First-principles data

## Pd1 V2 [Cmcm]
DFT (PBEsol) results
volume: 13.4 Å³ per atom

## α-PbO2-type GeO2 [Pbcn]
DFT (PBEsol) results
volume: 9.2 Å³ per atom
lab value: GeO2 (P42/mnm): volume 9.23 Å³/atom (diffraction)

## C2 Ta1 Ti3 Tl2 [P3m1]
r2SCAN meta-GGA results
elastic constant C33: 245.3 GPa
elastic constant C44: 86.36 GPa
Poisson's ratio (Hill average): 0.238
longitudinal speed of sound in a polycrystal: 5.048 km/s
transverse speed of sound in a polycrystal: 2.960 km/s
elastic Debye temperature: 393.1 K

## CsAuS2 [Cmcm]
HSE06 hybrid DFT results
density: 4.244 g/cm³
mean distance to the nearest neighbour: 2.653 Å
lattice constant a: 6.152 Å
lattice constant b: 14.31 Å
lattice constant c: 7.006 Å
mean distance from the Cs site to its 8 nearest neighbours: 3.711 Å

## Ni6 Pd2 Ru1 [Immm]
GAM results
spin polarisation near the Fermi level: -68.87 %

## Cu2 Ga1 Te4 Zn1 [C2]
MACE-MPA-0 (machine-learned potential) results
volume: 28.2 Å³ per atom

## Ni1 Pd2 Sc4 Zn1 [R-3m]
MACE-MPA-0 (machine-learned potential) results
formation energy: -0.66 eV per atom

## S6 Sn2 Zr1 [R-3]
HSE06+D3(BJ) results
calculated band gap: 1.25 eV

## B1 Ir1 O3 [R-3c]
PET-OMat-S (machine-learned potential) results
elastic constant C44: 129.7 GPa
Poisson's ratio (Hill average): 0.289
longitudinal speed of sound in a polycrystal: 6.553 km/s
transverse speed of sound in a polycrystal: 3.568 km/s
elastic Debye temperature: 560.5 K

## Al2 Ga1 Ni4 Y1 [R-3m]
DFT-LDA results
density of states within about 0.2 eV of the Fermi level: 0.421 states/eV per atom

## Ag2 Al1 S1 Sc1 Te3 [P1]
MACE-MPA-0 (machine-learned potential) results
shear modulus (Hill average): 10.00 GPa
Young's modulus (Hill average): 27.42 GPa
Poisson's ratio (Hill average): 0.371
longitudinal speed of sound in a polycrystal: 3.196 km/s
transverse speed of sound in a polycrystal: 1.447 km/s
elastic Debye temperature: 155.4 K

## Nb1 Se6 Te2 Ti3 [P3m1]
optPBE-vdW results
volume: 24.8 Å³ per atom

## Sr2Cu3O5 [Cmmm], +2% biaxial strain in the (010) plane, other dimensions held
HSE06 hybrid DFT results
calculated band gap: 0.00 eV

## Al3 Pt1 Ti2 [Cmmm], sheared by +3% between the [100] and [010] axes
TM results
calculated band gap: 0.00 eV

## Fr2NiH4 [I4/mmm], at 4.5 GPa
HSE06 hybrid DFT results
mean electron effective mass: 0.44 electron masses

## Hf2 O8 Ti1 Zr1 [P-42m], (001) in-plane biaxial strain of +1%
MACE-MPA-0 (machine-learned potential) results
volume: 11.2 Å³ per atom